As measured, GeMgO3 (Pbca) has an optical gap of 5.68 eV (polycrystal, 295 K, diffuse reflectance). We ran HSE on clinopyroxene GeMgO₃ in C2/c, #15 and found that its calculated largest eigenvalue gap in the neighborhood of the Fermi level is 4.637 eV and its calculated ε(lowest unoccupied) − ε(highest occupied) is 4.637 eV. We ran GGA-PBEsol on BaOsCoO6 in P312 and found that its volume per atom is 13.8 Å³/atom. We ran PET-OMat-S+D3(BJ) (machine-learned potential) on neutral P on the Nb site (site 3 of 3) in As₃Nb₄P₃Ta₂ in C2, #5 (36-atom cell, from the pure elements) and found that its formation energy is 3.35 eV. We ran PET-MAD-S 1.6 (machine-learned potential) on a Ga substitutional on Ge (site 4 of 9) in Ge₉Si₂Sn in Cm, #8 (1 in 27) and found that its substitution energy E_sub is -0.21 eV. We ran r2SCAN+rVV10 on the neutral K vacancy in Cl₆KV in F4̄3m, #216 (32-atom cell) and found that its largest single-site spin moment (m_max) is 0.050 μ_B. When BaO₄Sc₂ in I4₁/amd, #141 is calculated with HSE, the cell parameter a is 6.662 Å and the lattice parameter c is 9.435 Å. When the neutral I vacancy in Cl₂I₂Zr in P2/c, #13 (30-atom cell, from the pure elements) is calculated with DFT-LDA (remark: doubtful: it includes the strain energy of another functional's geometry), the formation energy is 2.58 eV. We ran PET-OMat-S (machine-learned potential) on Pb₄SSe₄Sn in I4/m, #87 and found that its elastic constant C44 is 13.38 GPa, its Poisson's ratio (Hill) is 0.286, its longitudinal acoustic velocity (polycrystalline average) is 3.229 km s⁻¹, its transverse acoustic velocity v_T in polycrystalline form is 1.768 km s⁻¹ and its Debye temperature from elastic wave velocities is 190.9 K.